Simulation summary

Al2BaTe4 (Fddd) was studied in r²SCAN+rVV10, where its bulk modulus B_0 equals 28 GPa.
Within r²SCAN, Al2GaBeGeN5 (Cmc21) is found to have a bulk modulus B_0 of 203 GPa.
Eu2Sr21O24 (P2/m) was studied in r²SCAN, where its bulk modulus B_0 equals 92 GPa.
Within r²SCAN+rVV10, GeS2 (P3221) is found to have a bulk modulus B_0 of 5 GPa. In experiments on GeS2 (amorphous), the bulk modulus is 13.5 GPa.
Within r²SCAN+rVV10, MgB4 (Pnma) is found to have a bulk modulus B_0 of 166 GPa.
Ir2TaLi (Fm-3m) was studied in r²SCAN, where its bulk modulus B_0 equals 243 GPa.
Y2TlCl7 (P21/c) was studied in r²SCAN+rVV10, where its bulk modulus B_0 equals 25 GPa.
Within r²SCAN, CoIr2 (P-6m2) is found to have a bulk modulus B_0 of 312 GPa.
Within r²SCAN+U, La12Mo11O36 (P1) is found to have a bulk modulus B_0 of 161 GPa.
NiZnB2O5 (P-1) was studied in PBEsol, where its bulk modulus B_0 equals 143 GPa.
Within PBEsol, ScHSe (P-6m2) is found to have a bulk modulus B_0 of 102 GPa.
Within r²SCAN, AlPt9 (P-62m) is found to have a bulk modulus B_0 of 260 GPa.
CsLi17Nb18O36 (P-3) was studied in PBEsol, where its bulk modulus B_0 equals 129 GPa.
AlMo6Ti2 (P-3m1) was studied in r²SCAN, where its bulk modulus B_0 equals 194 GPa.
Al3LaC3 (Pnma) was studied in r²SCAN, where its bulk modulus B_0 equals 147 GPa.
Within PBEsol, FeB (Pnma) is found to have a bulk modulus B_0 of 318 GPa. Experiment gives it a bulk modulus of 248 GPa (powder, X-ray diffraction in a diamond anvil cell to 24 GPa).
NaAlGe (P4/nmm) was studied in r²SCAN+rVV10, where its bulk modulus B_0 equals 43 GPa.
Mg2S2Cl3 (P-1) was studied in r²SCAN, where its bulk modulus B_0 equals 11 GPa.
Mo3ReC2 (P-6m2) was studied in r²SCAN, where its bulk modulus B_0 equals 336 GPa.
Rb2CaSbO3F3 (R3m) was studied in r²SCAN, where its bulk modulus B_0 equals 67 GPa.
Within r²SCAN, Rh2ZnGa (Fm-3m) is found to have a bulk modulus B_0 of 209 GPa.
Within r²SCAN, GdHf16PN36C9 (P3) is found to have a bulk modulus B_0 of 173 GPa.
Within r²SCAN, tetragonal IrTi is found to have a bulk modulus B_0 of 245 GPa.
Within r²SCAN, BeLi2SiSe4 (Pc) is found to have a bulk modulus B_0 of 43 GPa.